Computed values

Co4IrPtNi2Si8 (Cm, monoclinic) by PET-OMat-S (machine-learned potential) => volume 12.7 Å³ per atom
SrPbO3 (Cmcm) by DFT-PBE => volume 15.0 Å³ per atom [experiment: SrPbO3 (Pnma): volume 14.54 Å³/atom (diffraction)]
ZrTiTe4 (P2/m) by PBE+D3(BJ) => volume 26.8 Å³ per atom
zinc-blende cadmium telluride by MACE-MPA-0 (machine-learned potential) => volume 36.8 Å³ per atom [experiment: volume 34.01 Å³/atom (diffraction)]
ZnSiN2 (R3m) by PET-OMAD-S (machine-learned potential) => volume 10.5 Å³ per atom
ordered GaSb0.25As0.5P0.25 (P-42m, tetragonal) by PBEsol+D3(BJ) => volume 23.0 Å³ per atom
WIrO4 (Cmmm) by PET-MAD-S 1.6 (machine-learned potential) => volume 11.0 Å³ per atom
Heusler Co2MnGa by SevenNet-0 (machine-learned potential) => volume 11.7 Å³ per atom
orthorhombic rhodium germanide by PET-MAD-S 1.6 (machine-learned potential) => volume 15.3 Å³ per atom [experiment: volume 15.01 Å³/atom (diffraction)]
ordered AgAl0.5In0.5W2O8 (P2, monoclinic) by DFT (r2SCAN) => volume 12.1 Å³ per atom
rock-salt aluminum arsenide by DFT-PBE => volume 18.8 Å³ per atom [experiment: AlAs (F-43m): volume 22.67 Å³/atom (diffraction)]
B3N2P (P3m1) by DFT-PBEsol => volume 7.6 Å³ per atom
CsVBr3 (P63/mmc, hexagonal) by SevenNet-l3i5 (machine-learned potential) (remark: not the ground state) => volume 34.3 Å³ per atom [experiment: volume 31.36 Å³/atom (diffraction)]
Al3InO6 (R3) by SevenNet-l3i5 (machine-learned potential) => volume 9.7 Å³ per atom
LiMoC2 (R-3m, rhombohedral) by DFT (r2SCAN) => volume 10.6 Å³ per atom
Ta2TiC3 (P-3m1, trigonal) by PET-MAD-S 1.6 (machine-learned potential) => volume 10.8 Å³ per atom